B6As in R-3m by DFT (r2SCAN) → α_V/3 at 300 K (r2SCAN, full QHA) 3.2 ppm/K, fraction of the positive contribution to thermal expansion canceled by modes with negative Grüneisen parameters at 300 K (r2SCAN) 1 %; vs measured: linear thermal expansion coefficient 5.1 10⁻⁶/K (298 to 1280 K, synchrotron X-ray powder diffraction)
ordered Mg0.25Cd0.25Zn0.5Te in I-42m by r²SCAN+rVV10 → α_V/3 at 300 K (r2SCAN, full QHA) 7.2 ppm/K, fraction of the positive contribution to thermal expansion canceled by modes with negative Grüneisen parameters at 300 K (r2SCAN) 28 %